DFT results

orthorhombic Ra₂US₄ [Pbam, orthorhombic] by HSE => calculated direct gap E$_g$^dir 2.60 eV
KLaTeSe [R3m, rhombohedral] by HSE => calculated direct gap E$_g$^dir 2.92 eV, calculated E$_{gap}$ with SO coupling 2.12 eV, calculated lowest direct energy gap with spin–orbit effects 2.77 eV
Cs2Li2SrBr6 [C2/m] by HSE => calculated direct gap E$_g$^dir 5.51 eV, calculated E$_{gap}$ with SO coupling 5.47 eV
Cs$_5$TaS$_4$Br$_2$ [Amm2, orthorhombic] by HSE => calculated direct gap E$_g$^dir 4.06 eV, calculated E$_{gap}$ with SO coupling 3.97 eV, calculated lowest direct energy gap with spin–orbit effects 4.05 eV
monoclinic Cs₃Ce₂US₆ [C2/m, monoclinic] by HSE => calculated direct gap E$_g$^dir 0.88 eV
TlNpSnCl6 [P-31c] by r²SCAN+U => calculated direct gap E$_g$^dir 2.76 eV, calculated E$_{gap}$ with SO coupling 2.57 eV
ZnV$_2$O$_4$ [Cm, monoclinic] by r²SCAN+U => calculated direct gap E$_g$^dir 1.34 eV
Rb$_3$As (rubidium arsenide) [P6$_3$/mmc, hexagonal] by HSE => calculated direct gap E$_g$^dir 0.56 eV, calculated E$_{gap}$ with SO coupling 0.39 eV, calculated lowest direct energy gap with spin–orbit effects 0.54 eV
Zn$_7$Mo$_6$O$_{24}$ [P$\bar{1}$, triclinic] by HSE => calculated direct gap E$_g$^dir 1.77 eV
RbBaMnO$_4$ [Pnma, orthorhombic] by HSE => calculated direct gap E$_g$^dir 3.56 eV
MgPu$_2$O$_8$ [C2/m, monoclinic] by HSE => calculated direct gap E$_g$^dir 3.16 eV
C$_{15}$H$_{11}$F$_2$NO [P$\bar{1}$, triclinic] by HSE => calculated direct gap E$_g$^dir 3.30 eV, calculated E$_{gap}$ with SO coupling 3.27 eV
GeSe [R3m] by HSE => calculated direct gap E$_g$^dir 0.86 eV, calculated E$_{gap}$ with SO coupling 0.54 eV [observed: GeSe (Pnma): smallest direct gap = 1.15 eV (single crystal, room-temperature absorption), band gap = 1.08 eV (powder, optical reflectance)]
Hg$_4$As$_2$O$_7$ [Pnma, orthorhombic] by HSE => calculated direct gap E$_g$^dir 2.29 eV, calculated E$_{gap}$ with SO coupling 2.29 eV, calculated lowest direct energy gap with spin–orbit effects 2.29 eV
KLiCdS$_2$ [C2/m, monoclinic] by HSE => calculated direct gap E$_g$^dir 3.03 eV, calculated E$_{gap}$ with SO coupling 3.02 eV
Ba$_2$GdSbO$_6$ [R$\bar{3}$, rhombohedral] by HSE => calculated direct gap E$_g$^dir 5.66 eV, calculated E$_{gap}$ with SO coupling 5.64 eV [observed: Ba2GdSbO6 (Fm-3m): band gap = 4.46 eV (UV-Vis reflectance)]